SnO (stannous oxide) (Pmn2₁, no. 31), nanosheet, 2-layer-thick film
functional: PBE+D3(BJ)
computed minimum vertical band gap: 2.295 eV
expt.: bulk SnO (P4/nmm): smallest direct gap 2.27 eV

CsI (caesium iodide), (110)-oriented film, ~11 Å thick, outermost Cs replaced by Rb
functional: DFT (PBE)
computed minimum vertical band gap: 3.343 eV

(110)-oriented Br1 I1 K1 Rb1 surface (P4/mmm, no. 123), 10.6 Å thick film
functional: DFT (PBE)
computed minimum vertical band gap: 4.005 eV

rocksalt rubidium bromide (Fm3̄m, no. 225)
functional: HSE06 hybrid DFT
computed minimum vertical band gap: 5.494 eV
expt.: band gap 7.2 eV (rock salt, mostly low-temperature values)

S1 Se7 Sn4 (Pm, no. 6)
functional: r2SCAN+D3(BJ)-ATM
remark: doubtful: the k-points may have missed a band edge, or a crossing of bands
computed minimum vertical band gap: 1.012 eV

sinoite (disilicon dinitride oxide), (110) slab, 18.9 Å thick film
functional: SCAN
computed minimum vertical band gap: 4.359 eV

CsI₃ (caesium triiodide) (Pnma, no. 62)
functional: HSE06@PBE
computed minimum vertical band gap: 2.795 eV
expt.: band gap 1.79 eV (single crystal)

(112̄0)-oriented Cd2 Hg1 S2 Te1 surface (P3m1, no. 156), 6.4 Å thick film
functional: DFT (PBEsol)
computed minimum vertical band gap: 1.369 eV

Pb3Sn2Se2Te3 (Imm2), (010) surface, 12.5 Å film
functional: SCAN
computed minimum vertical band gap: 0.648 eV

Br1 Ga1 S1 (Pmmn, no. 59), nanosheet, 1 monolayer
functional: HSE06@PBE
computed minimum vertical band gap: 2.392 eV

(112̄0)-oriented S1 Se2 Zn3 surface (P3m1, no. 156), 8.0 Å thick film
functional: HSE06@PBE
computed minimum vertical band gap: 3.000 eV

(112̄0)-oriented Cl1 I1 Li2 surface (R3̄m, no. 166), 4.0 Å thick film
functional: HSE06 hybrid DFT
computed minimum vertical band gap: 5.359 eV

(100)-oriented As1 In3 P1 Sb1 surface (Imm2, no. 44), 11.1 Å thick film
functional: DFT (PBEsol)
computed minimum vertical band gap: 0.446 eV

(010)-oriented N5 Sc3 Y2 surface (Immm, no. 71), 9.3 Å thick film
functional: DFT (PBE)
remark: doubtful: the gap is so narrow that the bands may be crossed or inverted
computed minimum vertical band gap: 0.098 eV

orthorhombic germanium(II) sulfide
functional: HSE06 hybrid DFT
computed minimum vertical band gap: 2.017 eV
expt.: smallest direct gap 1.59 eV (single crystal, 295 K, photoreflectance)

GeSiO4 (P21/c), (001) surface, 4.7 Å film
functional: DFT (PBEsol)
computed minimum vertical band gap: 4.264 eV

(112̄0)-oriented Ge1 S1 Sn2 Te2 surface (P3m1, no. 156), 8.4 Å thick film
functional: HSE06 hybrid DFT
computed minimum vertical band gap: 1.150 eV

K₂S₃ (dipotassium trisulfide) (Cmc2₁, no. 36)
functional: DFT (PBEsol)
computed minimum vertical band gap: 1.353 eV

CdI2-type germanium(II) iodide
functional: PBE0@PBE
computed minimum vertical band gap: 3.290 eV
expt.: band gap 2.59 eV (optical measurement)

zinc-blende CdTe (F-43m), (110) surface, 14.0 Å film
functional: r2SCAN+D4
computed minimum vertical band gap: 1.673 eV
expt.: bulk CdTe (sphalerite, F-43m): band gap 1.5 eV (at Γ)

(001)-oriented Br1 Cl2 K3 surface (Immm, no. 71), 20.7 Å thick film
functional: PBE0@PBE
computed minimum vertical band gap: 6.204 eV

(010)-oriented alpha-cadmium diphosphide surface, 8.2 Å thick film
functional: HSE06@PBE
computed minimum vertical band gap: 1.450 eV
expt.: bulk CdP2 (P43212): band gap 2.02 eV (single crystal, 293 K)

Ge1 Mo1 O6 Sr1 (P312, no. 149)
functional: HSE06@PBE
computed minimum vertical band gap: 3.768 eV

(112̄0)-oriented Al2 C1 Te1 surface (R3m, no. 160), 3.6 Å thick film
functional: HSE06 hybrid DFT
computed minimum vertical band gap: 2.379 eV